optB86b-vdW predicts that B6C8LiN6 in Pmm2, No. 25 has an average volume per atom of 8.5 Å3/atom.
r²SCAN+rVV10 predicts that BiSb3Zn2 in P41, No. 76 has an average volume per atom of 31.6 Å3/atom.
HSE gives Ga2(SeO4)3 in R-3 an average volume per atom of 13.8 Å3/atom.
r²SCAN+rVV10 gives As2Ca2Zn in Pm, No. 6 an average volume per atom of 22.9 Å3/atom.
r²SCAN+rVV10 gives BaI2O6 in Cc, No. 9 an average volume per atom of 17.9 Å3/atom.
r²SCAN gives Be5Pt in F-43m, No. 216 an average volume per atom of 8.8 Å3/atom.
r²SCAN+rVV10 predicts that ZnHf4Se8 in P3m1 has an average volume per atom of 23.9 Å3/atom.
r²SCAN gives Au2BaSnTe4 in P-421c, No. 114 an average volume per atom of 35.3 Å3/atom.
r²SCAN predicts that GeO6TeZn in P312, No. 149 has an average volume per atom of 10.8 Å3/atom.
r²SCAN gives Al4As4Ca in P3m1, No. 156 an average volume per atom of 23.1 Å3/atom.
r²SCAN+rVV10 predicts that Sr6BiS2ClF10 in I4mm has an average volume per atom of 18.3 Å3/atom.
r²SCAN gives B2LaRhRu in F222, No. 22 an average volume per atom of 15.1 Å3/atom.
When Ga2Se3 (Cc) is measured, the volume is 24.56 Å³/atom (diffraction). HSE06+D3 predicts that orthorhombic Ga2Se3 in Imm2 has an average volume per atom of 23.8 Å3/atom.
GGA-PBEsol predicts that MgTi4N5 in I4/m has an average volume per atom of 9.3 Å3/atom.
vdW-DF-cx gives PaTe5 in Cmcm, No. 63 an average volume per atom of 30.4 Å3/atom.
r²SCAN+rVV10 gives K2TiOS2 in P21/c an average volume per atom of 25.2 Å3/atom.
revTPSS gives In2O12Ti5 in C2/m, No. 12 an average volume per atom of 12.4 Å3/atom.
r²SCAN predicts that CdP2Si7 in I-4m2, No. 119 has an average volume per atom of 20.7 Å3/atom.
r²SCAN+rVV10 gives S3Si2Te in P2221, No. 17 an average volume per atom of 24.6 Å3/atom.
r²SCAN gives MoN3Y in C2/c, No. 15 an average volume per atom of 14.9 Å3/atom.
r²SCAN+rVV10 gives β-B3Si an average volume per atom of 10.2 Å3/atom.
r²SCAN gives Fr2O9Si4 in C2/m, No. 12 an average volume per atom of 17.9 Å3/atom.
r²SCAN+rVV10 gives PaU3MoRe in P3m1 an average volume per atom of 18.3 Å3/atom.
r²SCAN gives Nb7Bi in Pm-3 an average volume per atom of 18.9 Å3/atom.